| Compound | Symmetry | System | Theory | Remark | Result | expt. |
|---|---|---|---|---|---|---|
| hexagonal gallium sesquisulfide | P61 | - | WC | - | calculated widest DOS gap near the Fermi level EF 1.805 eV; calculated electronic gap between occupied and empty levels 1.805 eV | Ga2S3 (Cc): band gap = 3.4 eV |
| Mg3BN3 (magnesium boron nitride) | P63/mmc | As-for-B substitution, 1/8 substitution | r2SCAN+rVV10 | - | calculated widest DOS gap near the Fermi level EF 1.052 eV; calculated electronic gap between occupied and empty levels 1.052 eV | - |
| Li2CrO2F | P-3m1 | Hg-for-Li substitution, 1/8 substitution | HSE06 | not the ground state; doubtful | calculated widest DOS gap near the Fermi level EF 1.568 eV | - |
| La3CuSnS7 | P63 | Ag-for-Cu substitution, 1/4 substitution | PBEsol | - | calculated widest DOS gap near the Fermi level EF 1.759 eV; calculated electronic gap between occupied and empty levels 1.759 eV | - |
| HgZnSTe | P2 | - | LDA | - | calculated widest DOS gap near the Fermi level EF 0.448 eV; calculated electronic gap between occupied and empty levels 0.448 eV | - |
| CuAlSe2 (copper aluminium diselenide) | P42/m | Cd-for-Cu substitution, 1/8 substitution | HLE16 | - | calculated widest DOS gap near the Fermi level EF 1.513 eV; calculated electronic gap between occupied and empty levels 1.263 eV | undoped CuAlSe2 (I-42d): band gap = 2.5 eV (optical absorption and thermoreflectance) |
| titania-II | Pbcn | - | DD-r2SCANH | - | calculated widest DOS gap near the Fermi level EF 4.337 eV; calculated electronic gap between occupied and empty levels 4.337 eV | TiO2 (Pbcn): band gap = 3.18 eV (powder, nanostructure, valence-loss EELS and UV-VIS diffuse reflectance) |
| Li2O (lithia) | Fm-3m | B-for-Li substitution, 1/32 substitution | evGW@r2SCAN | - | calculated widest DOS gap near the Fermi level EF 7.188 eV; calculated electronic gap between occupied and empty levels 7.188 eV | undoped Li2O (Fm-3m): band gap = 8.0 eV (single crystal) |
| ordered In0.25Ga0.75N | Pmm2 | neutral Ga-on-In antisite defect, 32-atom host supercell | GW (G0W0 from r2SCAN) | - | calculated widest DOS gap near the Fermi level EF 2.029 eV; calculated electronic gap between occupied and empty levels 2.029 eV | In0.25Ga0.75N (alloy, wurtzite, P63mc): band gap = 2.71 eV (film, spectroscopic ellipsometry) |
| In2Al5P5As2 | R3m | neutral vacancy on the As sublattice (site 2 of 2), 42-atom host supercell | r2SCAN | - | calculated widest DOS gap near the Fermi level EF 0.464 eV; calculated electronic gap between occupied and empty levels 0.000 eV | - |
| Tl2CdSnCl6 | R3 | Cu-for-Sn substitution, 1/4 substitution | r2SCAN+SOC | doubtful: a missing or small moment may come from starting with too little spin, or none | calculated widest DOS gap near the Fermi level EF 2.408 eV; calculated electronic gap between occupied and empty levels 0.000 eV | - |
| tetragonal barium peroxide | I4/mmm | Si-for-O substitution, 1/16 substitution | HSE06 | doubtful | calculated widest DOS gap near the Fermi level EF 1.564 eV | - |
| BiAs3S6 | P21/m | Te-for-S substitution (site 1 of 6), 1/24 substitution | PBEsol0 | - | calculated widest DOS gap near the Fermi level EF 1.830 eV; calculated electronic gap between occupied and empty levels 1.830 eV | - |
| In2Ga2P3As | Cm | Si-for-In substitution (next to 1 As and 3 P), x_Si = 12.5% | PBEsol | - | calculated widest DOS gap near the Fermi level EF 0.479 eV; calculated electronic gap between occupied and empty levels 0.000 eV | - |
| ordered BaSe0.5Te0.5 | Pmmn | S-for-Se substitution, 1/8 substitution | HISS | - | calculated widest DOS gap near the Fermi level EF 2.624 eV; calculated electronic gap between occupied and empty levels 2.624 eV | - |
| Ca6PtO8 | Fm-3m | neutral Li interstitial defect, 30-atom host supercell | HSE06 | doubtful | calculated widest DOS gap near the Fermi level EF 1.973 eV | - |
| BaCuAs | P213 | neutral interstitial Ba, 24-atom host supercell | DD-r2SCANH | - | calculated widest DOS gap near the Fermi level EF 0.641 eV; calculated electronic gap between occupied and empty levels 0.000 eV | - |
| Ga3AlN3P | R3m | As-for-N substitution, 1/12 substitution | HSE06 | doubtful | calculated widest DOS gap near the Fermi level EF 0.450 eV | - |
| GaAl2Sb3 | P2 | Sn-for-Al substitution (site 1 of 3), 1/8 substitution | r2SCAN | - | calculated widest DOS gap near the Fermi level EF 0.750 eV; calculated electronic gap between occupied and empty levels 0.000 eV | - |
| Pb7S5Se2 | P-1 | Au-for-Pb substitution (site 1 of 4), 1/14 substitution | r2SCAN+rVV10 | - | calculated widest DOS gap near the Fermi level EF 0.619 eV; calculated electronic gap between occupied and empty levels 0.000 eV | - |
| open-framework silicon (Si24) | - | substitutional Zn (site 1 of 3), 1/60 substitution | HSE06 | doubtful: the moment doesn't fit the electron count, so bands are partly filled on this k-mesh | calculated widest DOS gap near the Fermi level EF 0.367 eV; calculated electronic gap between occupied and empty levels 0.000 eV; total magnetization of the cell 1.5 μB; maximum atom-resolved spin moment 0.236 μB | undoped Si (open-framework Si24, Cmcm): band gap = 1.3 eV (quasidirect) |
| chalcopyrite ZnSiAs2 | I-42d | Ga substituting for Zn, 1 in 8 | HSE06 | - | calculated widest DOS gap near the Fermi level EF 1.442 eV; calculated electronic gap between occupied and empty levels 0.000 eV | undoped ZnSiAs2 (I-42d): band gap = 1.7 eV |
| PbGe2Br6 | R-3m | neutral Pb-on-Ge antisite defect, 36-atom host supercell | HSE06 | doubtful: the cells may differ in a second way, such as a distortion that only some of them made, so their differences needn't come from the stated change | calculated widest DOS gap near the Fermi level EF 2.946 eV; calculated electronic gap between occupied and empty levels 2.946 eV | - |
| Pb3O4 (lead tetroxide) | Pbam | - | LDA | - | calculated widest DOS gap near the Fermi level EF 0.995 eV; calculated electronic gap between occupied and empty levels 0.995 eV | Pb3O4 (red lead, P42/mbc): band gap = 2.14 eV |